{"formula": "kyanite (Al2SiO5)", "sg": "P-1", "xc": "r2SCAN meta-GGA", "shear modulus G [GPa]": 134, "elastic modulus [GPa]": 327, "Poisson's ratio": 0.22, "density [g/cc]": 3.67, "K [GPa]": 191, "elastic anisotropy index Aᵁ": 0.32, "measured": "shear modulus 96.6 GPa (kyanite, 298 K), Poisson's ratio 0.241 (polycrystal, 97.6% dense, ultrasonic Vp/Vs at 0.2 GPa), density 3.6 g/cm³ (kyanite, specific gravity), bulk modulus 193 GPa (single crystal, single-crystal X-ray diffraction to 4.56 GPa); Al2SiO5 (sillimanite, Pnma): Young's modulus 236 GPa (single crystal, isotropic average)"}
{"formula": "Y3Ir2PdAl3", "sg": "P-62m, #189", "xc": "r2SCAN meta-GGA", "shear modulus G [GPa]": 38.4, "elastic modulus [GPa]": 104, "Poisson's ratio": 0.35, "density [g/cc]": 8.03, "K [GPa]": 119, "elastic anisotropy index Aᵁ": 0.87}
{"formula": "Sc2AlB6", "sg": "Pbam, #55", "xc": "r2SCAN meta-GGA", "shear modulus G [GPa]": 181, "elastic modulus [GPa]": 416, "Poisson's ratio": 0.15, "density [g/cc]": 3.53, "K [GPa]": 195, "elastic anisotropy index Aᵁ": 0.43}
{"formula": "Sc3Bi2Sb", "sg": "Immm", "xc": "r2SCAN+rVV10", "shear modulus G [GPa]": 38.7, "elastic modulus [GPa]": 97.6, "Poisson's ratio": 0.26, "density [g/cc]": 7.12, "K [GPa]": 68.0, "elastic anisotropy index Aᵁ": 1.0}